Simulation summary

tetragonal CsSH (I4/m) | DFT-HSE06 | calculated least direct gap: 4.56 eV
CsBaLuF6 (R3) | DFT-HSE06 | calculated least direct gap: 8.48 eV
tetragonal Rb₂Mg₂HF₅ (P4/mmm) | DFT-HSE06 | calculated least direct gap: 7.60 eV
LiTlCdO3 (Pmn21) | DFT-r2SCAN | calculated least direct gap: 0.42 eV
rhombohedral NbHSe₂ (R3m) | DFT-HSE06 | calculated least direct gap: 2.51 eV
trigonal Ge₂HI (P3m1) | DFT-HSE06 | calculated least direct gap: 0.78 eV | calculated band gap with spin-orbit coupling: 0.51 eV
tetragonal AgBaTeF (P4/nmm) | DFT-HSE06 | calculated least direct gap: 2.44 eV
orthorhombic ordered In₀.₅Ga₀.₅N (Pna2₁) | DFT-r2SCAN | calculated least direct gap: 0.98 eV; vs measured: In0.5Ga0.5N (alloy, wurtzite, P63mc): band gap = 1.75 eV (film, 295 K, optical absorption)
trigonal Al₅AsO₉ (P3̄) | DFT-HSE06 | calculated least direct gap: 6.02 eV
triclinic ordered K₀.₅Na₀.₅BeF₃ (P1) | DFT-HSE06 | calculated least direct gap: 9.14 eV
tetragonal Ba₅O₄(O₂) (I4mm) | DFT-HSE06 | calculated least direct gap: 3.52 eV
Li3LaO3 (P21/m) | DFT-r2SCAN | calculated least direct gap: 4.04 eV